First-principles data

IrAg2CuAl4 (P3m1, no. 156) | r2SCAN+SOC | DOS near EF (about ±0.2 eV) 0.224 states/eV per atom
BaRhCu2 (R-3m), (11-20) surface, 8.5 Å film | rev-vdW-DF2 | DOS near EF (about ±0.2 eV) 0.560 states/eV per atom
Ti5Ru4Al (P4/mmm) | HSEsol | DOS near EF (about ±0.2 eV) 0.409 states/eV per atom
AuCu2NiSn2 (C2/m, no. 12), (100) surface plane, 6.5 Å thin film | HSE03 (remark: doubtful) | DOS near EF (about ±0.2 eV) 0.496 states/eV per atom
Ca4Mg (I4/m, no. 87), (100) surface plane, 9.6 Å thin film | r2SCAN+rVV10 | DOS near EF (about ±0.2 eV) 1.121 states/eV per atom
YAu2In, (110)-oriented slab, thickness ≈ 7 Å, Hg substituted for the outermost Au | v2-sregTM (remark: doubtful) | DOS near EF (about ±0.2 eV) 0.723 states/eV per atom
Hf5Fe4Ga (P4/mmm, no. 123) | hybrid DFT (HSE06) | DOS near EF (about ±0.2 eV) 0.285 states/eV per atom | maximum atom-resolved spin moment 1.696 Bohr magnetons
CoPd (R-3m, no. 166) | DFT-PBEsol | DOS near EF (about ±0.2 eV) 1.000 states/eV per atom | Fermi velocity averaged over the Fermi surface 3.408 10⁵ m/s | DOS spin polarization near EF -58.98 % | maximum atom-resolved spin moment 1.868 Bohr magnetons; vs measured: Co0.5Pd0.5 (alloy, Fm-3m): ordered moment 1.97 μB (for Co, magnetic diffuse neutron scattering)
Rh3Pt (P63/mmc) | TASK | DOS near EF (about ±0.2 eV) 1.791 states/eV per atom
Pd2Au2AgCu2 (C2/m, no. 12), (001) surface plane, 17.7 Å thin film | DFT-PBEsol | DOS near EF (about ±0.2 eV) 0.312 states/eV per atom
Sc6Au5Ag, (010)-oriented slab, t_film ≈ 7 Å, surface ∥ parent {110}_cubic, outermost Au → Cu | hybrid DFT (HSE06) (remark: doubtful) | DOS near EF (about ±0.2 eV) 0.705 states/eV per atom
WPd4 (I4/m), (001) surface, 9.6 Å film | DFT (LDA) | DOS near EF (about ±0.2 eV) 0.902 states/eV per atom
HfZr4N (P-1, no. 2), (110) surface plane, 7.4 Å thin film | DFT-PBEsol | DOS near EF (about ±0.2 eV) 0.994 states/eV per atom
ScNbGe, (001) film, about 7 Å thick (on the ordered crystal's own axes), with As for the outermost Sc | BEEF-vdW | DOS near EF (about ±0.2 eV) 0.338 states/eV per atom
Mn2AlSi (I4/mmm, no. 139) | DFT-PBEsol | DOS near EF (about ±0.2 eV) 0.550 states/eV per atom | Fermi velocity averaged over the Fermi surface 4.997 10⁵ m/s | DOS spin polarization near EF -40.61 % | GH 88.10 GPa | Young's modulus (Voigt–Reuss–Hill average) 226.5 GPa | elastic stiffness coefficient c11 271.2 GPa
Ti2ZnSn (I4/mmm) | DFT-PBEsol | DOS near EF (about ±0.2 eV) 0.757 states/eV per atom | Fermi velocity averaged over the Fermi surface 3.205 10⁵ m/s | GH 66.02 GPa | Young's modulus (Voigt–Reuss–Hill average) 167.6 GPa | elastic stiffness coefficient c11 173.4 GPa | elastic stiffness coefficient c12 93.24 GPa
CoPd2 (C2/m, no. 12), (100) surface plane, 14.5 Å thin film | DFT-PBEsol | DOS near EF (about ±0.2 eV) 0.991 states/eV per atom | DOS spin polarization near EF -69.06 % | maximum atom-resolved spin moment 2.107 Bohr magnetons
InSn2Sb (I-42d, no. 122), (110) surface plane, 7.0 Å thin film | hybrid DFT (HSE06) | DOS near EF (about ±0.2 eV) 0.150 states/eV per atom
BaAu2GaSi (P4/nmm), (100) surface, 6.8 Å film | r2SCAN+SOC | DOS near EF (about ±0.2 eV) 0.573 states/eV per atom
Sc2NiIn (P4/mmm, no. 123), (110) surface plane, 6.7 Å thin film | DFT (r2SCAN) (remark: doubtful) | DOS near EF (about ±0.2 eV) 0.706 states/eV per atom
RhNi2Zn3 (P4/mmm, no. 123), (101) surface plane, 8.3 Å thin film | hybrid DFT (HSE06) | DOS near EF (about ±0.2 eV) 0.328 states/eV per atom
Hf2FeCu (P4/mmm, no. 123), (110) surface plane, 8.8 Å thin film | DFT (r2SCAN) | DOS near EF (about ±0.2 eV) 0.740 states/eV per atom | DOS spin polarization near EF -17.56 % | maximum atom-resolved spin moment 1.702 Bohr magnetons
Mg2ScSn3, (100)-oriented slab, approximately 9 Å in thickness, {110}-oriented in the parent tetragonal frame, cadmium in place of the outermost magnesium | DFT (LDA) (remark: doubtful) | DOS near EF (about ±0.2 eV) 0.610 states/eV per atom
Zr3Au3Cu2 (P-62m, no. 189), (10-10) surface plane, 5.9 Å thin film | hybrid DFT (HSE06) | DOS near EF (about ±0.2 eV) 0.885 states/eV per atom